First-principles data

Sb₂Se₂Te [R3m] (keeping the Ga₂Se₂Te lattice) was studied in DFT (LDA), where its density of states within about 0.2 eV of the Fermi level equals 0.224 states/eV per atom.
2H-SiC [P63mc] was studied in DFT-PBE, where its lattice constant a equals 3.091 Å, its lattice constant c equals 5.072 Å, its density equals 3.174 g/cm³, its mean distance to the nearest neighbour equals 1.892 Å, its shortest distance from Si to its first shell of neighbours equals 1.892 Å and its longest distance from Si to its first shell of neighbours equals 1.906 Å. Measurements on it find a = 3.08 Å (2H, approximate value) and a density of 3.2 g/cm³ (2H wurtzite, single crystal, X-ray density, X-ray diffraction).
Ti₃N₂O₃ [Cm] was studied in DFT-PBEsol, where its calculated band gap equals 1.6 eV.
Within DFT-r2SCAN, AgSn [P63/mmc] (remark: without LO-TO splitting) is found to have a top optical phonon of 183 cm-1.
ZnHfP2 [R3m] (at 4 GPa) was studied in DFT-PBE, where its change in volume equals -5.530 %.
A sheet of In4Te2SeS (-1.5% uniaxial strain along a shortest lattice vector) was studied in HSE06@PBE, where its calculated smallest direct gap equals 1.527 eV.
Within MACE-MPA-0 (machine-learned potential), Rb₂AuSbI₆ [P4/mmm] is found to have an energy of formation of -0.9 eV/atom.
Within rev-vdW-DF2, alpha-PbO [P4/nmm] is found to have a volume of 20 Å³/atom. As measured, it has a volume of 19.84 Å³/atom (diffraction).
Hf₃S₄Se₂ [P3m1] was studied in optB86b-vdW, where its calculated band gap equals 0.5 eV.
zinc-blende BP was studied in GFN1-xTB (tight binding), where its shear modulus (Hill average) equals 135.0 GPa, its Young's modulus (Hill average) equals 317.3 GPa, its elastic constant C11 equals 304.5 GPa, its elastic constant C12 equals 92.05 GPa, its elastic constant C44 equals 158.4 GPa and its Poisson's ratio (Hill average) equals 0.175. When it is measured, the shear modulus is 136 GPa, the Young's modulus is 324 GPa, the C11 is 315 GPa (zincblende), the C12 is 100 GPa (zincblende, 298 K, Brillouin scattering), the C44 is 160 GPa (zincblende, 298 K, Brillouin scattering) and the Poisson's ratio is 0.19.
As₃Ga₃N₄Sb₂ [P3m1] (P = 3 GPa) was studied in rVV10, where its volume equals 17 Å³/atom.
Within TPSS, the Mn-Rh-In compound MnRhIn₂ [Fm3̄m] (P = 3 GPa) is found to have a net moment of 1.0 μB/atom.
Within DFT-PBEsol, Ti [Im-3m] is found to have a density of 4.830 g/cm³, a mean distance to the nearest neighbour of 2.775 Å, a lattice constant a of 3.205 Å and a mean distance from the Ti site to its 8 nearest neighbours of 2.775 Å. Experimentally, Ti (Im-3m) has a density of 4.35 g/cm³ (β, high-temperature phase, first solid formed on freezing) and a = 3.306 Å (β, bcc, high-temperature phase, above 880 °C).
rock-salt LaS [Fm3̄m] was studied in DFT-r2SCAN, where its elastic constant C44 equals 24.18 GPa, its Poisson's ratio (Hill average) equals 0.288, its longitudinal speed of sound in a polycrystal equals 5.039 km/s, its transverse speed of sound in a polycrystal equals 2.751 km/s and its elastic Debye temperature equals 310.2 K. Experiment gives it a Debye temperature of 276 K (calorimetric, low-temperature specific heat).
Within GFN1-xTB (tight binding), In₄N₃As [Amm2] (-2% (010) biaxial strain) is found to have an energy relative to the unstrained cell of 4.307 meV/atom and a mean in-plane stress, positive in tension of -1.758 GPa.
Within Tersoff (force field), 4H-Si [P6₃/mmc] is found to have a volume of 20 Å³/atom. When Si (Fd-3m) is measured, the volume is 20.02 Å³/atom (diffraction).
Within DFT-PBE, PbMgCdSn2S5 [Fmm2] (I4mm order with 0% unlike pairs) is found to have a volume of 24 Å³/atom.
iron germanide (Fe₃Ge) [Pm3̄m] was studied in DFT-PBEsol, where its net moment equals 1.6 μB/atom. Experiment gives Fe3Ge (Pm-3m) a net moment of 1.65 μB/atom (by magnetisation measurements).
ordered GeS₀.₅Se₀.₅ [P2₁/m] was studied in rev-vdW-DF2, where its volume equals 22 Å³/atom.
2H-WSe₂ [P6₃/mmc] ((0001) biaxial strain, ε_∥ = -2.25%, ε_⊥ = 0) was studied in GW (G0W0 from PBE), where its calculated band gap equals 1.2 eV. In the lab, unstrained WSe2 (2H, P63/mmc) shows a band gap of 1.2 eV (bulk, indirect).
yttrium niobium oxide (YNbO₄) [Cmmm] was studied in DFT-HSE06, where its calculated smallest direct gap equals 3.882 eV. As measured, YNbO4 (monoclinic fergusonite, C2/c) has a band gap of 4.55 eV (powder, UV-vis diffuse reflectance).
cubic perovskite CsCaBr3 [Pm-3m] was studied in LAK, where its hole mass (harmonic mean over directions) equals 1.383 m_e.
Within DFT-PBE, ordered Sn₁.₅Ge₀.₅SiN₄ [Pm] (uniaxially strained by +1.5% along [010], zero transverse strain) is found to have a mean electron mass of 0.22 m_e.
indium aluminum oxide (InAlO₃) [Cm] was studied in DFT-r2SCAN, where its volume equals 11 Å³/atom.
Within DFT (LDA), SbNbS4 [P-6m2] (-1% biaxial strain in the (0001) plane) is found to have a volume of 19 Å³/atom.
Within B3LYP, ScInN2 [R-3m] is found to have a calculated band gap of 3.5 eV.
Within DFT-PBEsol, ordered Ge₀.₅Sn₀.₂₅Si₀.₂₅O₂ [Pm] (+0.5% (001) biaxial strain) is found to have a hole mass (harmonic mean over directions) of 1.336 m_e, an energy relative to the unstrained cell of 0.491 meV/atom and a mean in-plane stress, positive in tension of 1.801 GPa.
the Co-Pd compound CoPd [P6̄m2] (under uniaxial strain of +1.5% in the [0001] direction) was studied in EAM (force field), where its energy relative to the unstrained cell equals 1.627 meV/atom and its uniaxial stress, positive in tension equals 2.645 GPa.
Within PBE+D3(BJ), copper scandium bromide (CuScBr₄) [C2/m] is found to have a hole mass (harmonic mean over directions) of 1.394 m_e.
Within DFT-PBEsol, iron gold boride (FeAuB₈) [C2/m] (keeping the FeCuB₈ lattice) is found to have a density of states within about 0.2 eV of the Fermi level of 0.180 states/eV per atom.
Within DFT-r2SCAN, Rb₄Cd₂CS₂ [P4/mmm] is found to have a volume of 30 Å³/atom.
ordered Ca₀.₅Ba₀.₅HfO₃ [Amm2] (keeping the CaPbHf₂O₆ lattice) was studied in mBJ (remark: doubtful), where its hole mass (harmonic mean over directions) equals 1.691 m_e.